C2H8Cl6CuNZr (P21/c): theory against experiment

Volume. Calculations give 14.69 Å³/atom with r2SCAN+rVV10. In the lab it is 15.15 Å³/atom (293 K, diffraction).